{"compound": "Ag2 Hg1 S2 Se2 Si1", "space_group": "Fmm2", "method": "r2SCAN+D3(BJ)", "remark": "without LO-TO splitting", "highest optical phonon frequency at Γ [cm⁻¹]": 487}
{"compound": "CO2-III", "space_group": "Cmce", "system": "at 4 GPa", "method": "DFT (LDA)", "remark": "without LO-TO splitting", "highest optical phonon frequency at Γ [cm⁻¹]": 2396, "measured": "CO2 (alpha-CO2 (cubic), Pa-3): highest zone-centre phonon 2344 cm⁻¹ (film, 65 K, infrared transmission spectroscopy)"}
{"compound": "Ir2 Si3", "space_group": "P-4c2", "method": "MACE-MPA-0 (machine-learned potential)", "remark": "without LO-TO splitting", "highest optical phonon frequency at Γ [cm⁻¹]": 440}
{"compound": "Sc4Fe3Pd", "space_group": "Cmmm", "method": "PET-OMat-S (machine-learned potential)", "remark": "doubtful: it relaxed to a cell whose proportions differ from the given one's by over 8%; without LO-TO splitting", "highest optical phonon frequency at Γ [cm⁻¹]": 290}
{"compound": "C1 Ge13", "space_group": "I-4m2", "method": "PET-OMat-S (machine-learned potential)", "remark": "without LO-TO splitting", "highest optical phonon frequency at Γ [cm⁻¹]": 451}
{"compound": "Hg5 Pb1 S4 Se2", "space_group": "P3m1", "method": "PET-OMat-S (machine-learned potential)", "remark": "without LO-TO splitting", "highest optical phonon frequency at Γ [cm⁻¹]": 243}
{"compound": "B1 Os6 Si2", "space_group": "P-62m", "method": "DFT-PBEsol", "remark": "without LO-TO splitting", "highest optical phonon frequency at Γ [cm⁻¹]": 655}
{"compound": "Be1 Cd1 Hg4 Te8 Zn2", "space_group": "Cm", "method": "PET-OMat-S (machine-learned potential)", "remark": "without LO-TO splitting", "highest optical phonon frequency at Γ [cm⁻¹]": 408}